compound	space group	system	method	remark	cell volume per atom [Å³ per atom]	experimental value
CdZrSi2O7	No. 5	-	HSE06 hybrid DFT	-	12.4	-
CdS	No. 156	-	Stillinger-Weber (force field)	-	24.8	CdS (F-43m): volume = 24.81 Å³/atom (diffraction)
A15 V3Au	Pm-3n	-0.5% uniaxial strain along [001]	DFT (PBEsol)	-	13.9	unstrained V3Au (Pm-3m): volume = 15.57 Å³/atom (diffraction)
TaAgCu4	F-43m	-	SCAN+rVV10	-	12.8	-
Hf4Zr2FeAs2	No. 38	uniaxial strain ε = -2% along [010]	SOGGA	-	18.1	-
Ga4AlSb5	No. 8	under biaxial strain of +0.8% in the (11-20) plane	DFT-LDA	-	28.2	-
ZrCr6Ge6	No. 191	-	PET-OMat-S (machine-learned potential)	-	14.1	-
LaAuO2	Pnnm	-	DFT (PBEsol)	-	16.5	-
ScPTe	No. 129	-	DFT (PBEsol)	-	21.4	-
SrLa2HfO6	R-3	-	DFT (PBEsol)	-	15.6	-
TiIrGa5	No. 123	-	mBEEF	-	15.9	-
Au5Pt	No. 189	-	r²SCAN+SOC	-	17.0	-
C18H14N2S4	No. 14	under biaxial strain of -1% in the (100) plane	r²SCAN+D4	-	10.9	unstrained C18H14N2S4 (P21/c): volume = 11.28 Å³/atom (295 K, diffraction)
AuCu3-type UIn3	-	-	MACE-MPA-0 (machine-learned potential)	not the ground state	25.1	volume = 24.35 Å³/atom (diffraction)
Si3N	No. 65	at p = 4.5 GPa	rev-vdW-DF2	-	21.7	-
CaRh2O6	P-31m	-	SevenNet-0 (machine-learned potential)	-	13.0	-
SnSi5C6	No. 146	uniaxial strain ε = -3% along [0001]	GFN1-xTB (tight binding)	-	11.3	-
Ir3AgCu4	No. 8	under biaxial strain of +1% in the (001) plane	PET-OMAD-S (machine-learned potential)	-	13.3	-
Rb4HfS4	No. 121	-	r2SCAN meta-GGA	-	44.9	-
Ta2N	P-31m	-1.2% uniaxial strain along [1-100]	optPBE-vdW	-	13.5	-
Nb4CoP	No. 124	-	optB88-vdW	-	15.9	volume = 15.58 Å³/atom (diffraction)
NaMoW2Se3	No. 11	-	DFT (PBEsol)	-	20.7	-
MnFeCo4Ga2	No. 123	-	r2SCAN meta-GGA	-	11.5	-
V4Mn3	No. 166	-	r2SCAN meta-GGA	-	11.9	-
C12H12CrO6	No. 146	-	HSE06+D3(BJ)	-	10.0	volume = 10.30 Å³/atom (293 K, diffraction)
Cd2Zn3SeSTe3	No. 8	ordering with Cm symmetry, 56% of pairs unlike	PET-MAD-S 1.6 (machine-learned potential)	-	27.9	-
Cu3TaS3Te	No. 160	uniaxial strain ε = -2% along [1-100]	HSE06 hybrid DFT	-	22.6	-
As2SbTe3	No. 164	-	DFT-LDA	-	27.6	-
HfZrN2	No. 59	-	PET-OMat-S (machine-learned potential)	-	11.9	-
MnFe4Pt2Ni	No. 6	-	MACE-MPA-0 (machine-learned potential)	-	13.0	-
Hf6RuGa2	No. 189	at p = 8 GPa	r2SCAN meta-GGA	-	18.4	-
Ca2AgBiTe4	P2/m	-	SCAN	-	31.3	-